Simulation summary

At the DFT-r2SCAN level, Zr2TiPdSi4 (space group Pm) shows a density of states within about 0.4 eV of the Fermi level of 0.411 states/eV per atom. At the rev-vdW-DF2 level, NaGa$_4$ (space group I4/mmm, tetragonal) (remark: doubtful: it includes the strain energy of another functional's geometry) shows an energy of formation of -0.14 eV per atom. At the DFT-PBE level, MoGeSi(110) surface (space group I4mm, tetragonal) (11.6 Å film) shows a density of states within about 0.2 eV of the Fermi level of 0.578 states/eV per atom. According to DFT-PBEsol, a Te dopant on a Cl site (TeCl) in a sheet of PbCl$_2$ (7.14% Te) has a height between the outermost atoms of 3.345 Å, a mean distance from the doped site to its 3 nearest neighbours of 3.106 Å and a change in area per atom of -0.317 %. At the DFT-PBE level, Ag$_3$AsO$_4$ (space group P$\bar{4}$3n, cubic) shows a volume of 15.2 Å³ per atom. When Ag3AsO4 (P-43n) is measured, the volume is 14.31 Å³/atom (diffraction). At the PET-OMAD-S+D3(BJ) (machine-learned potential) level, a neutral native Cd interstitial (Cd$_{\mathrm{i}}$) in CdZnSSe (space group P3m1, trigonal) (under +1% of biaxial strain in the (0001) plane (on the ordered crystal's own axes), 36-atom cell, from the pure elements) shows a defect formation energy of 2.01 eV. According to HSE06@PBE, the (001) surface of HfGeO4 (space group I41/a) (7.8 Å film) has a theoretical smallest direct gap of 5.782 eV. At the DFT-PBEsol level, Fe$_2$CoAl (space group P4/mmm, tetragonal) (remark: without LO-TO splitting) shows a top optical phonon of 333 cm⁻¹. At the DFT-PBE level, Mg3Cd3S3Te2Se (space group P31m) shows a theoretical widest gap near the Fermi level of 1.023 eV and a theoretical gap between filled and empty levels of 1.023 eV. According to DFT-r2SCAN, Ru2Ni3PtAl6 (space group Cm) has a volume of 12.7 Å³ per atom. At the DFT-r2SCAN level, InGaAlP$_3$ (space group C2, monoclinic) shows a theoretical widest gap near the Fermi level of 1.922 eV and a theoretical gap between filled and empty levels of 1.922 eV. At the DFT-PBEsol level, YTeCl(11$\bar{2}$0) surface (space group P6$_3$mc, hexagonal) (4.2 Å film) shows an ionization potential of 5.80 eV. According to PBE+D3(BJ), Li$_3$Al$_2$ (space group R$\bar{3}$m, rhombohedral) has a theoretical band gap of 0.00 eV. At the PBE+D3(BJ) level, a neutral As-on-Se antisite (site 1 of 2) in a sheet of As2Se3 (30-atom cell) shows an electron affinity of 4.71 eV. According to DFT-PBE, the (0001) surface of trigonal Te (space group P3221) (17.9 Å film) has a surface energy of 0.41 J/m². At the DFT-r2SCAN level, the (0001) surface of LiZn3 (space group P63/mmc) (4.3 Å film) shows a surface energy of 0.84 J/m². At the DFT (LDA) level, a neutral Mo-on-Se antisite (MoSe) in MoSSe (space group P$\bar{6}$m2, hexagonal) (24-atom cell) shows a theoretical gap between filled and empty levels of 0.000 eV. At the DFT-PBE level, CsRbPtI$_6$ (space group F$\bar{4}$3m, cubic) (remark: doubtful) shows a hole mass (harmonic mean over directions) of 0.965 m_e. At the DFT-PBE level, a neutral S vacancy defect (VS) (next to 4 Al) in AgAl$_5$S$_8$ (space group F$\bar{4}$3m, cubic) (28-atom cell) shows a mean outward shift of the defect site's first shell of neighbours of 0.032 Å and a largest shift of a host atom of 0.475 Å. According to DFT-PBE, Mn$_2$Fe$_3$(001) surface (space group Immm, orthorhombic) (6.3 Å film) (remark: doubtful) has a density of states within about 0.2 eV of the Fermi level of 1.678 states/eV per atom, a spin polarisation near the Fermi level of -35.69 % and a largest spin moment on one atom of 2.374 μB. At the DFT-PBE level, a neutral P-on-Ga antisite (PGa) in hexagonal GaP (under -1.5% of biaxial strain in the (0001) plane, 36-atom cell, P-rich) shows a defect formation energy of 1.77 eV. According to DFT-PBEsol, a neutral F vacancy defect (VF) (4-fold site) in ordered Mg$_{0.5}$Cd$_{0.5}$F$_2$ (space group Cmmm, orthorhombic) (under +1.5% of biaxial strain in the (010) plane ({110} on the underlying tetragonal axes), 24-atom cell) has a mean outward shift of the defect site's first shell of neighbours of 0.064 Å and a largest shift of a host atom of 0.248 Å. According to rVV10, GeBiSbTe4 (space group R3m, no. 160) has a lowest optical phonon at the zone centre (negative if imaginary) of 34.45 cm⁻¹. At the DFT-PBEsol level, MnFe$_3$(11$\bar{2}$0) surface (space group R$\bar{3}$m, rhombohedral) (6.0 Å film) (remark: doubtful) shows a mean distance to the nearest neighbour of 2.293 Å, a distance between the film's outermost nuclei of 4.561 Å and a shortest distance between two atoms of 2.264 Å. According to DFT-PBEsol, Fe2Co3Al (space group P4/mmm) has a net moment of 1.61 μB per atom. At the PET-MAD-S 1.6 (machine-learned potential) level, LaYTe$_6$ (space group Amm2, orthorhombic) (remark: doubtful: it includes the strain energy of another functional's geometry) shows an energy of formation of -1.15 eV per atom. According to r²SCAN+rVV10, LiGaSe2 (space group P-4m2) has a theoretical band gap of 1.76 eV. As measured, LiGaSe2 (Pna21) has a band gap of 3.66 eV (at 80 K, from the optical absorption edge, on a single crystal). According to CHGNet 0.3.0 (machine-learned potential), Ti$_4$AgCu(110) surface (space group P4/mmm, tetragonal) (8.2 Å film) has a surface energy of 1.16 J/m². At the optB88-vdW level, Si substituting for Al in RuCuAl4 (space group I422) (1 in 16) shows a density of states within about 0.4 eV of the Fermi level of 0.473 states/eV per atom. At the LAK level, Cd$_2$Zn$_3$S$_3$Se$_2$(11$\bar{2}$0) surface (space group R3m, rhombohedral) (5.9 Å film) shows an ionization potential of 6.22 eV. At the PBE+D3(BJ) level, a two-dimensional structure of PbZnTe$_2$ (space group P6$_3$mc, hexagonal) (1 layer) shows a cleavage energy of 0.33 J/m². At the DFT-PBEsol level, a neutral Fe vacancy defect (VFe) in CaFeOS (space group P6$_3$mc, hexagonal) (32-atom cell) (remark: not the ground state) shows a largest shift of a host atom of 0.394 Å.